With MACE-MPA-0 (machine-learned potential), we obtain for silver phosphate (space group No. 15) a volume per atom of 14.6 A^3/atom. Experiment gives Ag3PO4 (P-43n) a volume of 13.68 Å³/atom (diffraction).
Calculations on PtAgCuAl (space group No. 47) (+0.5% strain applied along the [010] axis) with r2SCAN yield a volume per atom of 14.4 A^3/atom.
Calculations on Sc₂AlBi₃ (space group No. 187) with PBE yield a volume per atom of 27.8 A^3/atom.
With PBEsol, we obtain for Ge7C (space group P3m1) a volume per atom of 20.0 A^3/atom.
Calculations on CuInGeSe₄ (space group No. 82) with SevenNet-0+D3(BJ) (machine-learned potential) yield a volume per atom of 24.8 A^3/atom.
With SCAN, we obtain for B2 CoTi (space group Pm-3m) a volume per atom of 13.3 A^3/atom.
Calculations on tellurium-I (+0.75% strain applied along the [112̄0] axis) with MACE-MPA-0+D3(BJ) (machine-learned potential) (remark: doubtful: it relaxed to a cell whose proportions differ from the given one's by over 8%) yield a volume per atom of 30.9 A^3/atom. Experiment gives unstrained Te (P3221) a volume of 33.77 Å³/atom (diffraction).
Calculations on open-framework Si (Si24) (space group Cmcm) (-2.25% biaxial strain in the (001) plane) with PBE yield a volume per atom of 21.4 A^3/atom. In the lab, unstrained Si (Fd-3m) shows a volume of 20.02 Å³/atom (298 K, diffraction).
With PET-OMat-S (machine-learned potential), we obtain for FeMnPdNi (space group Pmmm) (+1% uniaxial strain along [010]) a volume per atom of 13.0 A^3/atom.
With SCAN, we obtain for CaB₂PtO₆ (space group No. 148) (under biaxial strain of +1% in the (101̄0) plane) a volume per atom of 10.7 A^3/atom.
With LDA, we obtain for NiAl₄ (space group No. 12) (pressure: 10 GPa) a volume per atom of 13.1 A^3/atom.
With PBE+D3(BJ), we obtain for Ag₂H₂PCl (space group No. 38) a volume per atom of 15.1 A^3/atom.
Calculations on Cu3Au-type Pt₃Cd with PBE yield a volume per atom of 16.5 A^3/atom.
Calculations on chalcopyrite copper indium sulfide (+0.75% strain applied along the [110] axis) with PBEsol yield a volume per atom of 20.9 A^3/atom. As measured, unstrained CuInS2 (I-42d) has a volume of 21.20 Å³/atom (diffraction).
Calculations on TiNi2Al (space group Fm-3m) with SevenNet-l3i5 (machine-learned potential) yield a volume per atom of 12.7 A^3/atom.
Calculations on ordered Hf₀.₅Ti₀.₅N (space group No. 59) with vdW-DF-C09 yield a volume per atom of 10.5 A^3/atom.
With r2SCAN, we obtain for hcp rhodium (space group No. 194) (+0.5% strain applied along the [0001] axis) a volume per atom of 13.8 A^3/atom. Measurements on unstrained Rh (Fm-3m) find a volume of 13.75 Å³/atom (diffraction).
Calculations on NbMo₂Se₄ (space group No. 12) (+1% strain applied along the [001] axis) with SevenNet-l3i5 (machine-learned potential) yield a volume per atom of 20.1 A^3/atom.
With PBEsol, we obtain for MgHgH3F (space group Amm2) (at 2 GPa) a volume per atom of 11.4 A^3/atom.
Calculations on CoNi₃Si₈ (space group No. 12) (under biaxial strain of -1% in the (100) plane) with CHGNet 0.3.0 (machine-learned potential) yield a volume per atom of 13.0 A^3/atom.
With PET-OMat-S (machine-learned potential), we obtain for Pt3NiSi4 (space group Pm) (+1% biaxial strain in the (010) plane) a volume per atom of 14.6 A^3/atom.
With MS2, we obtain for zinc-blende gallium phosphide a volume per atom of 20.7 A^3/atom. Measurements on GaP (F-43m) find a volume of 20.24 Å³/atom (diffraction).
Calculations on ordered Gd₆Co₂Ga₀.₅Al₀.₅ (space group No. 71) with PBE+U yield a volume per atom of 25.6 A^3/atom.
With r2SCAN+D3(BJ), we obtain for Janus SnSSe (space group P3m1) a volume per atom of 24.5 A^3/atom.
Calculations on Cu₂OSe (space group No. 115) (under biaxial strain of +0.8% in the (001) plane) with PBE yield a volume per atom of 15.7 A^3/atom.
Calculations on ordered Ge₀.₇₅Sn₀.₂₅ (space group No. 160) with PBE yield a volume per atom of 27.0 A^3/atom.
Calculations on Sr2SnZrO6 (space group Pmm2) (at 4 GPa) with PBEsol yield a volume per atom of 13.5 A^3/atom.
Calculations on SbFeO₃ (space group No. 161) with PET-OMat-S (machine-learned potential) (remark: not the ground state) yield a volume per atom of 13.7 A^3/atom.
Calculations on potassium trifluorostannate(II) (space group No. 221) with PBEsol yield a volume per atom of 20.1 A^3/atom. When KSnF3 (P-1) is measured, the volume is 19.00 Å³/atom (293 K, diffraction).
With PBE+D3(BJ), we obtain for ordered GaSb₀.₈As₀.₂ (space group No. 160) a volume per atom of 27.9 A^3/atom.
With revTPSS, we obtain for magnesium oxide (space group No. 225) a volume per atom of 9.4 A^3/atom. As measured, MgO (Fm-3m) has a volume of 9.31 Å³/atom (296 K, diffraction).
With r2SCAN, we obtain for rock-salt SiC (space group Fm-3m) a volume per atom of 8.2 A^3/atom. Measurements on SiC (51-layer polytype, R3m) find a volume of 10.34 Å³/atom (diffraction).